Within GGA-PBEsol, GaSb (I-4m2) (-2.25% uniaxial strain along [110]) (remark: without LO-TO splitting) is found to have a highest zone-center phonon frequency of 157 cm⁻¹. In experiments on GaSb (F-43m), the highest zone-centre phonon is 226 cm⁻¹ (by Raman scattering, on a bulk sample). Within r²SCAN+rVV10, ZrPtSe4 (C2/m) is found to have a density of 6.950 g/cm³, a mean distance to the nearest neighbour of 2.576 Å, a lattice constant a of 13.51 Å, a lattice constant b of 3.746 Å, a lattice constant c of 6.191 Å and a β of the conventional cell of 113.2 °. Within GGA-PBE, monoclinic V2NbHfO8 (C2/m, No. 12) is found to have a mean distance from the V site to its 6 nearest neighbours of 1.990 Å. Within PBE+D3(BJ), Ga2TeSe (P-6m2) (-1% biaxial strain in the (0001) plane) is found to have a strain normal to the (0001) plane of 0.579 %. Within LAK, rhombohedral In2Li3 (R-3m, No. 166) is found to have a density of states within about 0.2 eV of the Fermi level of 0.204 states/eV per atom. VNbC2 (R-3m) was studied in GGA-PBE, where its density of states within about 0.2 eV of the Fermi level equals 0.450 states/eV per atom and its mean Fermi velocity equals 4.684 10⁵ m/s. Within GGA-PBE, orthorhombic ZrSi3O8 (Fmm2, No. 42) (-2% uniaxial strain along [001]) is found to have a volume of 20.8 Å³ per atom. Within GGA-PBE, orthorhombic Ti2PbCaO6 (Pmm2, No. 25) is found to have an elastic Debye temperature of 376.8 K.